Computed values

tetragonal SnFeLa3 (P4mm) was studied in AM05, where its volume equals 28 Å³ per atom.

Within PET-OMAD-S (machine-learned potential), Nb3Mo (P4/mmm) is found to have a bulk modulus of 171 GPa. When Nb0.75Mo0.25 (alloy, Im-3m) is measured, the bulk modulus is 188.8 GPa (298 K, ultrasonic pulse superposition).